{"formula": "CaAuH (calcium gold hydride)", "sg": "No. 129", "xc": "r2SCAN meta-GGA", "cell volume per atom [Å³ per atom]": 17.3}
{"formula": "ThU3B8 (thorium uranium boride)", "sg": "No. 191", "xc": "DFT (PBEsol)", "cell volume per atom [Å³ per atom]": 11.3}
{"formula": "Ge3 Lu1 O9 Rb3", "sg": "No. 20", "xc": "r2SCAN meta-GGA", "cell volume per atom [Å³ per atom]": 18.7}
{"formula": "Mg3Pd3Sn2Ge (magnesium palladium tin germanide)", "sg": "No. 44", "xc": "r2SCAN meta-GGA", "cell volume per atom [Å³ per atom]": 20.0}
{"formula": "La2H5 (lanthanum hydride)", "sg": "No. 194", "xc": "r2SCAN+rVV10", "cell volume per atom [Å³ per atom]": 13.4}
{"formula": "TiFeGe (titanium iron germanide)", "sg": "No. 189", "xc": "r2SCAN meta-GGA", "cell volume per atom [Å³ per atom]": 14.1}
{"formula": "L12 zirconium trialuminide", "xc": "r2SCAN meta-GGA", "cell volume per atom [Å³ per atom]": 17.1, "experiment": "ZrAl3 (I4/mmm): volume = 17.34 Å³/atom (diffraction)"}
{"formula": "iodic acid", "sg": "No. 19", "xc": "r2SCAN+D4", "cell volume per atom [Å³ per atom]": 12.2, "experiment": "volume = 12.63 Å³/atom (diffraction)"}
{"formula": "full-Heusler Ni2TiIn", "xc": "r2SCAN meta-GGA", "cell volume per atom [Å³ per atom]": 13.9}
{"formula": "LaNiAs (lanthanum nickel arsenide)", "sg": "No. 194", "xc": "r2SCAN meta-GGA", "cell volume per atom [Å³ per atom]": 20.6}
{"formula": "α-germanium telluride", "xc": "r2SCAN+rVV10", "cell volume per atom [Å³ per atom]": 27.2, "experiment": "GeTe (Fm-3m): volume = 27.27 Å³/atom (diffraction)"}
{"formula": "Ba1 Be2 O8 P2", "sg": "No. 15", "xc": "r2SCAN meta-GGA", "cell volume per atom [Å³ per atom]": 12.2}